Simulation summary

## Rb2ScInBr6 (space group Fm-3m)
r²SCAN+rVV10 results
calculated band gap: 2.14 eV

## thiogallate-type cadmium thioaluminate
HSEsol results
calculated band gap: 3.92 eV
lab value: optical gap 3.94 eV (assuming a direct transition, at 85 K, from optical transmittance and reflectance, on a single crystal)

## hexagonal Cd3K2CsP3 (space group P63/mcm)
HSE06 results
calculated band gap: 0.97 eV

## orthorhombic MnMg2H7 (space group Imm2)
PBEsol results
calculated band gap: 1.58 eV

## wurtzite GeSi (space group P63mc)
r2SCAN results
calculated band gap: 0.66 eV
lab value: Si0.5Ge0.5 (alloy, amorphous): optical gap 1.45 eV (film, hydrogenated a-Si,Ge:H, about 50 at.% Ge, glow discharge, Tauc plot)

## tetragonal Be2CoTi (space group I4/mmm)
r2SCAN results
calculated band gap: 0.00 eV

## Na4Cu4Se3S (space group P-6m2)
DD-r²SCANH with spin-orbit coupling results
calculated band gap: 1.28 eV

## Ra2YTaO6 (space group Fm-3m)
r²SCANh results
calculated band gap: 4.91 eV

## hexagonal EuLiAs (space group P63/mmc)
r2SCAN results
calculated band gap: 0.00 eV

## TlCdO2Cl (space group C2/m)
HSE06 results
calculated band gap: 0.95 eV

## monoclinic Sn3Li2O7 (space group C2/m)
DD-r²SCANH with spin-orbit coupling results
calculated band gap: 5.52 eV

## orthorhombic VYLiO4 (space group Pbcm)
r²SCAN+U results
calculated band gap: 1.37 eV

## cubic Ir3Ru (space group Pm-3m)
PBE results
calculated band gap: 0.00 eV

## VNiB3 (space group Cmcm)
r2SCAN results
calculated band gap: 0.00 eV

## tetragonal MgK2SiS4 (space group I-42m)
DD-r²SCANH results
calculated band gap: 6.02 eV

## rhombohedral GdSr2NaTe4 (space group R-3m)
r2SCAN results
calculated band gap: 0.55 eV

## K2NiPdF6 (space group C2/m)
r²SCAN+U results
calculated band gap: 1.51 eV

## monoclinic Hf2BiO3F5 (space group Cm)
HSE06 results
calculated band gap: 4.39 eV

## rhombohedral MoKN6 (space group R-3m)
r²SCAN+rVV10 results
calculated band gap: 0.00 eV

## hexagonal barium titanium borate (BaTi(BO3)2) (space group P63/m)
r²SCAN+rVV10 results
calculated band gap: 2.86 eV

## tetragonal indium(I) chloride (InCl) (space group P4/nmm)
r2SCAN results
calculated band gap: 2.14 eV

## orthorhombic CrZrGe (space group Pnma)
r2SCAN results
calculated band gap: 0.00 eV

## ZnRh2Se4 (space group Fd-3m)
r2SCAN results
calculated band gap: 0.66 eV

## rhombohedral InTlBr2 (space group R-3m)
HSE06 results
calculated band gap: 2.26 eV